Computed values

- CaFe₂Sb₃O₈ (space group #40): PBE+U largest single-site spin moment (m_max) 4.290 μ_B
- HfNb₅C₅ (space group #8): PET-OMat-S (machine-learned potential) (remark: without LO-TO splitting) highest Γ-point phonon frequency 684 cm⁻¹
- NbSnS₄ (space group #164), fixed TiSnS₄ cell: PBE+D3(BJ) near-Fermi-level density of states (DOS, window half-width ≈ 0.2 eV) 0.385 states/eV per atom
- WC-type tantalum monoarsenide: DFT-PBEsol near-Fermi-level density of states (DOS, window half-width ≈ 0.2 eV) 0.151 states/eV per atom, average electron speed at the Fermi level 3.844 10⁵ m/s
- TiSiC2 (space group P3m1): GLLB-SC hole effective mass (harmonic mean over directions) 2.566 m_e
- β-sodium tetrathioantimonate, shear strain of +2.25% between the [001] and [110] directions: HSE06@PBE calculated energy gap 2.98 eV
- In3GaSe3S (space group P3m1), at 2 GPa: rVV10 (remark: without LO-TO splitting) highest Γ-point phonon frequency 270 cm⁻¹
- KNbH₃ (space group #221), +2% (111) biaxial strain: DFT-r2SCAN strain energy per atom 3.487 meV/atom, ⟨σ∥⟩ (tension positive) 2.784 GPa
- CuO (copper monoxide) (space group #131), +3% (001) biaxial strain: DFT (LDA) V/N 10.9 A^3/atom [observed: unstrained CuO (C2/c): volume 10.13 Å³/atom (diffraction)]
- ZrTiWSi6 (space group P2), +1.5% biaxial strain in the (001) plane, other dimensions held: rev-vdW-DF2 near-Fermi-level density of states (DOS, window half-width ≈ 0.2 eV) 0.265 states/eV per atom
- SnGeSi₂O₈ (space group #10), +2% strain applied along the [010] axis: HSE06@PBE calculated smallest valence-to-conduction band gap at the same k-point 3.867 eV
- orthorhombic lanthanum vanadium trioxide: DFT-PBE lattice parameter a 5.593 Å, b 7.883 Å, lattice parameter c 5.547 Å, mass density 6.459 g/cc, mean nearest-neighbour distance 2.092 Å, distance from oxygen to the closest atom in its first coordination shell 2.013 Å [observed: a = 5.556, b = 7.849, c = 5.553 Å (diffraction, on the paper's own axes)]
- t-zirconium oxide, -2% (110) biaxial strain: GW (G₀W₀@PBE) calculated smallest valence-to-conduction band gap at the same k-point 5.453 eV [observed: ZrO2 (tetragonal, P42/nmc): smallest direct gap 5.87 eV (film, nanostructure, 5 nm layers in Al2O3 nanolaminate, Al2O3 absorption subtracted, optical transmission and reflection)]
- HInO₂ (space group #31), +3% strain applied along the [001] axis: DFT-PBEsol electron effective mass 0.23 m_e
- KNaPdH₄ (space group #119): DFT-PBE V/N 16.5 A^3/atom
- LiAg₇ (space group #225): DFT-PBEsol near-Fermi-level density of states (DOS, window half-width ≈ 0.2 eV) 0.273 states/eV per atom, Hill-averaged shear modulus GH 35.47 GPa, Young's modulus (Voigt–Reuss–Hill average) 95.21 GPa, elastic stiffness c11 122.2 GPa, elastic stiffness c12 89.68 GPa, elastic stiffness c44 59.39 GPa
- MnFeNi₆ (space group #123), -1.5% (110) biaxial strain: PET-OMat-S (machine-learned potential) V/N 10.9 A^3/atom
- ScAlN2 (space group R-3m), +3% uniaxial strain along [11-20]: optB88-vdW calculated energy gap 0.84 eV
- IrPt₂PdSi₄ (space group #6): DFT-PBE mass density 11.06 g/cc, mean nearest-neighbour distance 2.431 Å, lattice parameter a 5.542 Å, b 3.585 Å, lattice parameter c 6.056 Å, angle between the a and c axes of the conventional cell 90.44 degrees
- PbFe₂TiO₆ (space group #146), fixed PbFe₂SnO₆ cell: DFT-PBEsol largest single-site spin moment (m_max) 3.705 μ_B
- Pb₂BiNbO₆ (space group #25): revTPSS calculated smallest valence-to-conduction band gap at the same k-point 1.665 eV
- bcc Fe (space group Im-3m): DFT-PBE near-Fermi-level density of states (DOS, window half-width ≈ 0.2 eV) 0.935 states/eV per atom, average electron speed at the Fermi level 4.195 10⁵ m/s, spin polarisation in the vicinity of the Fermi level 45.66 %, largest single-site spin moment (m_max) 2.139 μ_B [observed: ordered moment 2.18 μB (for Fe, net of 3d and 4s parts, neutron diffraction)]
- Zr2Ti2CrN5 (space group Immm), +4.5% uniaxial strain along [100]: PET-OMat-S (machine-learned potential) strain energy per atom 21.71 meV/atom, uniaxial stress (+ tensile, − compressive) 14.52 GPa
- ordered Zr₀.₂₅Ti₀.₇₅Si₂ (space group #38), +0.75% strain applied along the [100] axis: DFT-r2SCAN V/N 14.9 A^3/atom